[r2SCAN+rVV10] Th3Ni [Cmcm]: modulus of rigidity = 36 GPa, Young's modulus = 92 GPa
[r2SCAN+U] NiGeF6 [R-3]: compression modulus = 41 GPa
[r2SCAN+rVV10] Ta2NiSe4 [P-3m1] (remark: the magnetic order is undecided): largest atomic magnetic moment = 0.93 Bohr magnetons, saturation magnetic polarisation Js = 0.00 T, magnitude of the spin polarisation P at the Fermi energy = 0.00 %, energy gain of the FM state over the most stable alternative spin configuration = 0.0 meV per magnetic atom
[r2SCAN+rVV10] alpha-NaAlO2 [R-3m], (10-14) surface: E_vac − E_CBM (semilocal DFT) = -0.37 eV, E_vac − E_VBM (semilocal DFT) = 5.55 eV
[r2SCAN+rVV10] CuTe2I [P21/c]: mean atomic volume = 31.5 Å3/atom [measured: volume = 30.99 Å³/atom (diffraction)]
[r2SCAN+rVV10] KBaVO4 [Pnma]: mean atomic volume = 16.6 Å3/atom [measured: volume = 16.99 Å³/atom (diffraction)]
[r2SCAN, against HSE06's band edges] Sr2Al6O11 [Pnnm], interstitial Cu: donor ionisation energy (EC − ED) = 1.08 eV, deepest defect level measured from the nearest band edge = 1.41 eV, acceptor energy level EA measured from the top of the valence band = 4.85 eV
[G0W0@r2SCAN] Ba3SrTa2O9 [P-3m1]: theoretical minimum direct gap minus fundamental gap from G0W0, excluding exciton binding = 0.07 eV
[r2SCAN meta-GGA] CuGeAsS [R3m], (0001) surface: surface energy per unit area = 0.33 J/m²
[RPA on RPBE's orbitals, for r2SCAN+rVV10's lowest face] LuRh3C [Pm-3m]: surface energy γ (RPA) = 2.19 J/m²
[r2SCAN meta-GGA] MnAu2 [I4/mmm]: equilibrium crystal shape (ECS) elongation = 1.14, ECS flatness = 1, area fraction of the dominant facet family in the Wulff shape = 26 %, average surface energy γ_avg of the Wulff particle = 1.19 J/m², nanoparticle formation energy (size 5 nm) = -0.143 eV/atom, sphericity of the equilibrium crystal shape = 0.95
[derived from HSE06, and from the study of self-trapping (r2SCAN, with the carrier's self-interaction removed), with any spin-orbit correction] Ag2TiO3 [C2/c]: theoretical Eg (incl. any SOC shift) − small electron polaron level depth = 1.64 eV
[r2SCAN meta-GGA] Tm2SnTe [I41/amd], (001) surface: vacuum work function = 4.00 eV
[HSE06+D3] Dy3Al5O12 garnet: ΔEf = -3.51 eV/atom
[GGA-PBEsol] Cu3Au-type ScPt3: ρ = 16.96 g/cm3, E_hull (compound itself excluded from the hull) = -137 meV atom⁻¹, electronic density of states at the Fermi level N(EF) = 0.73 per eV per atom
[r2SCAN meta-GGA] Hg2NiTeO6 [R-3], (01-12) surface: surface energy per unit area = 0.91 J/m²
[r2SCAN meta-GGA] Ni4CuZn3 [P4/mmm]: ΔEf = -0.18 eV/atom
[r2SCAN meta-GGA] V2Ru [I4/mmm], (114) surface: vacuum work function = 4.00 eV
[HSE06, as a correction to r2SCAN+rVV10] CuCdGaS3 [P-4], (110) surface, against: water: ionisation potential at the HSE06 level = 6.03 eV, electron affinity (EA) from the HSE06 hybrid functional = 4.16 eV
[r2SCAN+rVV10] YSb3Se6 [P2_1/m]: ΔEf = -0.75 eV/atom
[r2SCAN meta-GGA] Sn(SeO4)2 [P-3]: ΔEf = -0.88 eV/atom
[r2SCAN meta-GGA] TiNiIr2 [P4/mmm], (212) surface, ISPIN = 1: surface energy per unit area = 2.86 J/m²
[r2SCAN+rVV10] K2Se2O7 [C2/c], gap: G0W0, wavelength: 589, thickness: 500: theoretical Kane energy EP of the lowest direct interband transition = 0.01 eV
[r2SCAN+D4] SbSiTe3 [R-3], (0001) surface: surface energy per unit area = 0.12 J/m²